DFT results

formula  symmetry  theory  volume per atom [Å^3/atom]  measured
MnNdSiF  P4/nmm  r²SCAN  17.4  -
Cr4O  C222  r²SCAN  12.3  -
alpha-MnAs  -  r²SCAN  17.4  MnAs (Pnma): volume 16.73 Å³/atom (diffraction)
tetragonal La2CoO4  I4/mmm  r²SCAN  13.6  La2CoO4 (Cmce): volume 13.50 Å³/atom (diffraction)
CsCo2S2  I4/mmm  r²SCAN  20.8  -
infinite-layer CuSrO2  -  r²SCAN  13.2  -
IrHfSi  P-62m  r²SCAN  15.6  -
ZnNiMn  P-4m2  r²SCAN  12.7  -
YHSe  P4/nmm  r²SCAN  16.9  -
ZnSrO2  P4/nmm  r²SCAN  15.7  ZnSrO2 (Pnma): volume 13.90 Å³/atom (diffraction)
L21 AlCoMn2  -  r²SCAN  12.9  -
AlMn  Pnma  r²SCAN  14.0  -
FeBaN2  I-42d  r²SCAN  15.1  -
hexagonal GaNiMn  -  r²SCAN  13.0  -
full-Heusler TiCo2Si  -  r²SCAN  11.7  -
ThP  Fm-3m  r²SCAN  25.3  volume 24.69 Å³/atom (diffraction)
beta-MnSe  -  HSE  25.8  volume 24.64 Å³/atom (diffraction)